DFT results

With SevenNet-l3i5+D3(BJ) (machine-learned potential), we obtain for HfZrGeSiO8 (space group I-4, tetragonal) a volume of 10.2 Å3/atom.

Calculations on InGaN2 (space group C2/m) with PET-OMat-S (machine-learned potential) yield a volume of 11.4 Å3/atom.

Calculations on rock-salt NaF (space group Fm-3m, cubic) with PBEsol yield a volume of 12.4 Å3/atom. Measurements on it find a volume of 12.44 Å³/atom (303 K, diffraction).

Calculations on NiCu2 (space group Immm) with PET-OMat-S (machine-learned potential) yield a volume of 11.4 Å3/atom.

With PET-OMAD-S (machine-learned potential), we obtain for Sc2GaN3 (space group Cmc21, orthorhombic) a volume of 12.4 Å3/atom.

Calculations on GaBAl2N2P2 (space group Pm, monoclinic) with PBEsol yield a volume of 13.2 Å3/atom.

With optB88-vdW, we obtain for Cs4SnPb3I12 (space group Im-3m, cubic) a volume of 51.8 Å3/atom.

Calculations on wurtzite ZnTe (space group P63mc) with PBE yield a volume of 29.5 Å3/atom. In experiments on it, the volume is 27.59 Å³/atom (diffraction).

With PBEsol, we obtain for Hg4Te3S (space group P-43m, cubic) a volume of 32.2 Å3/atom.

With PBE, we obtain for Pb4C3Ge (space group P-43m) a volume of 22.5 Å3/atom.

With PET-MAD-S 1.6 (machine-learned potential), we obtain for face-centered cubic Al a volume of 15.9 Å3/atom. Experimentally, it has a volume of 16.41 Å³/atom (diffraction).

With PET-MAD-S 1.6+D3(BJ) (machine-learned potential), we obtain for wurtzite ZnS (space group P63mc, hexagonal) a volume of 19.3 Å3/atom. In experiments on it, the volume is 19.81 Å³/atom (diffraction).

Calculations on ZrTa2C3 (space group Immm, orthorhombic) with SevenNet-l3i5 (machine-learned potential) yield a volume of 11.8 Å3/atom.

With PBE+U, we obtain for Cu2Ag2SO (space group Cmm2, orthorhombic) a volume of 19.1 Å3/atom.

Calculations on HfGeO4 (space group P21/m, monoclinic) with PBEsol yield a volume of 11.0 Å3/atom. Experimentally, HfGeO4 (I41/a) has a volume of 10.34 Å³/atom (diffraction).

With SevenNet-0 (machine-learned potential), we obtain for TaTe4 (space group P4/mcc, tetragonal) a volume of 30.6 Å3/atom. As measured, TaTe4 (P4cc) has a volume of 28.89 Å³/atom (diffraction).

With MACE-MPA-0 (machine-learned potential), we obtain for Au (space group Fm-3m) a volume of 18.1 Å3/atom. Experimentally, it has a volume of 16.96 Å³/atom (diffraction).

Calculations on Y2Pd2Pb (space group P4/mbm, tetragonal) with r2SCAN yield a volume of 22.5 Å3/atom. When it is measured, the volume is 21.95 Å³/atom (diffraction).

Calculations on K2NaCl3 (space group I4/mmm, tetragonal) with PET-OMat-S (machine-learned potential) yield a volume of 29.7 Å3/atom.

With revPBE+D3(BJ), we obtain for AlGaNAs (space group Pmm2, orthorhombic) a volume of 15.9 Å3/atom.

With Stillinger-Weber (force field), we obtain for Cd2HgSeTe2 (space group Imm2, orthorhombic) a volume of 31.8 Å3/atom.

With PET-OMat-S (machine-learned potential), we obtain for Hf4Zr2TiIrSi8 (space group Pm) a volume of 16.6 Å3/atom.

With PET-OMat-S (machine-learned potential), we obtain for AgCu (space group P4/nmm, tetragonal) a volume of 14.8 Å3/atom.

With MACE-MPA-0 (machine-learned potential), we obtain for FeW (space group Pm-3m) a volume of 13.4 Å3/atom.

Calculations on HfZrSi2O8 (space group C222, orthorhombic) with PBE yield a volume of 11.6 Å3/atom.

With PET-MAD-S 1.6 (machine-learned potential), we obtain for cubic Ag2O (space group Pn-3m, cubic) a volume of 18.0 Å3/atom. As measured, it has a volume of 17.50 Å³/atom (diffraction).

With PBEsol, we obtain for Cs3KCl2I2 (space group I4/mmm) a volume of 47.2 Å3/atom.

Calculations on Hf3Si3N8 (space group R3, rhombohedral) with PBEsol yield a volume of 11.5 Å3/atom.

With AM05, we obtain for Ti4Ta2HfVSi8 (space group Cmmm) a volume of 14.6 Å3/atom.

Calculations on YPtBi (space group F-43m, cubic) with PW91 yield a volume of 25.6 Å3/atom.

With PBE+D3(BJ), we obtain for γ-GaSe a volume of 24.4 Å3/atom. As measured, GaSe (P63/mmc) has a volume of 24.13 Å³/atom (diffraction).

Calculations on TiSiC2 (space group P63mc, hexagonal) with PBEsol yield a volume of 11.6 Å3/atom.